Computed values

$\mathrm{Cd_{Al}}$ (next to 1 Al and 3 S) in a sheet of ordered AlSe$_{0.5}$S$_{0.5}$ (dopant: Cd, 7.14%) was studied in r²SCAN+D3(BJ), where its total spin moment per cell equals 1 μB and its largest local spin magnetic moment μ$_{spin}$ equals 0.097 μB.

Within optB88-vdW, the (11-20) surface of rhombohedral Sb (R-3m) (4.4 Å film) is found to have a work function Φ of 4.37 eV. Measurements on Sb (R-3m) find a work function of 4.56 eV (mean of literature values, surface cleanliness less certain).

Ge$_2$CSi$_7$ (Cm) was studied in PET-OMAD-S (machine-learned potential), where its atomic volume equals 18.0 A^3/atom.

Within PET-OMat-S (machine-learned potential), the cotunnite-type BaH$_2$(001) surface (3.9 Å thin film) is found to have a surface energy of 0.41 J/m^2.

Within MACE-MPA-0 (machine-learned potential), Al4PAs3 (I-42m) is found to have a heat of formation of -0.52 eV/atom.

Within PBEsol, SnGeSi$_8$C$_{10}$ (Pm) is found to have a hole effective mass m$_h$* harmonically averaged over directions of 0.615 m₀ and a SnSi$_4$C$_5$–GeSi$_4$C$_5$ mixing energy (R3m endmembers as reference) of 0.610 meV/atom.

In3GaO6 (R3) was studied in SevenNet-l3i5 (machine-learned potential), where its atomic volume equals 12.4 A^3/atom.

the PdPtGe$_2$(100) surface (Pmn2$_1$) (7.4 Å thin film) was studied in MACE-MPA-0 (machine-learned potential), where its surface energy equals 1.07 J/m^2.

Within r2SCAN, the (001) surface of Ti3CN2 (Immm) (9.0 Å film) is found to have an electronic density of states near the Fermi level (within about 0.2 eV) of 0.461 states/eV per atom.

Within PET-MAD-S 1.6+D3(BJ) (machine-learned potential), $\mathrm{V_{Pt}}^{0}$ in PtHfSi (Pnma) (relative to the pure elements, supercell of 24 atoms) is found to have a defect formation enthalpy ΔH$_f$ of 3.16 eV.

Within LDA, Al$_4$ZnPd (I422) (remark: doubtful: it includes the strain energy of another functional's geometry) is found to have a heat of formation of -0.31 eV/atom.

Within PBE, the NiRuSi$_4$(100) surface (C2/m) (6.2 Å thin film) is found to have an electronic density of states near the Fermi level (within about 0.2 eV) of 0.450 states/eV per atom.

Within PBE, $\mathrm{B_{C}}$ (next to 6 Hf) in TaHf$_3$C$_4$ (R$\bar{3}$m) (1 out of 16) is found to have a lattice parameter a of 3.263 Å, a lattice constant c of 32.03 Å, a doped-site bond distance d$_{avg}$, averaged over the 6 nearest neighbours of 2.339 Å and a change in cell volume per atom of 0.631 %.

$\mathrm{B_{C}}$ (site 2 of 2) in Zr$_4$C$_3$N (R$\bar{3}$m) (1 out of 12) was studied in PBEsol, where its substitutional energy equals 1.04 eV.

Within PBEsol, ordered Sn$_{0.5}$Si$_{0.5}$O$_2$ (C222$_1$) is found to have a lattice parameter a of 7.208 Å, a b of 7.238 Å and a lattice constant c of 7.476 Å.

Within PBEsol, $\mathrm{Ba_{Na}}^{0}$ (site 3 of 3) in BaNa$_4$K (P$\bar{6}$m2) (supercell size: 36 atoms) is found to have an average nearest-neighbor outward relaxation at the defect site of 0.154 Å and a maximum atomic displacement in the host lattice of 0.167 Å.

cubic Rb$_2$S was studied in PBE, where its conduction-band effective mass equals 0.34 m₀.

MnP-type CoP was studied in PBEsol, where its atomic volume equals 11.1 A^3/atom. Measurements on it find a volume of 11.66 Å³/atom (diffraction).

Within PBEsol, Pb$_2$KCsBr$_6$ (Amm2) is found to have an atomic volume of 38.3 A^3/atom.

Within PET-OMat-S (machine-learned potential), CuCoGe$_2$ (Pmn2$_1$) is found to have an atomic volume of 14.1 A^3/atom.

Within PET-OMat-S+D3(BJ) (machine-learned potential), the ordered Cd$_{0.5}$Zn$_{0.5}$Se(010) surface (Pmc2$_1$) (21.6 Å thin film) is found to have a surface energy of 0.46 J/m^2.

Within SCAN, $\mathrm{La_{Sc}}$ in double perovskite NbScBa$_2$O$_6$ (1 out of 4) (remark: doubtful: it includes the strain energy of another functional's geometry) is found to have a substitutional energy of 2.27 eV.

A slab model of the (0001) surface of In (approx. thickness 14 Å, Ge instead of the outermost In) was studied in LDA (remark: doubtful), where its electronic density of states near the Fermi level (within about 0.2 eV) equals 0.526 states/eV per atom.

$\mathrm{S_{Sb}}^{0}$ (next to 2 S and 4 Te) in ordered Sb$_2$S$_{1.5}$Te$_{1.5}$ (P1) (relative to the pure elements, supercell of 40 atoms) was studied in LDA (remark: doubtful: it includes the strain energy of another functional's geometry), where its defect formation enthalpy ΔH$_f$ equals 1.22 eV.